First-principles data

compound, space group, system, theory, volume [Å³/atom], measured
cobalt germanide (Co5Ge3), "Cmmm, orthorhombic", -1.2% biaxial strain in the (010) plane, PET-OMat-S (machine-learned potential), 12, -
Ag3Ga2AlSeS5, "P1, triclinic", -, PET-OMat-S (machine-learned potential), 23, -
scandium indium aluminum nitride (ScIn2Al2N5), "R3m, rhombohedral", -, DFT (r2SCAN), 13, -
KSbI4, "C2/m, monoclinic", +0.75% biaxial strain in the (100) plane, r2SCAN+D3(BJ), 43, -
intermetallic Ta3Mo5, "P4/mmm, tetragonal", -, PET-OMAD-S (machine-learned potential), 16, -
palladium fluoride (PdF2), "Fm-3m, cubic", -, DFT (LDA), 12, PdF2 (P42/mnm): volume = 13.64 Å³/atom (diffraction)
C3H5N3O8, "Cmc21, orthorhombic", -0.5% biaxial strain in the (001) plane, rVV10, 10, "unstrained C3H5N3O8 (Cmc21): volume = 10.48 Å³/atom (293 K, diffraction)"
Co2Al3, P-3m1, -, DFT-PBEsol, 13, -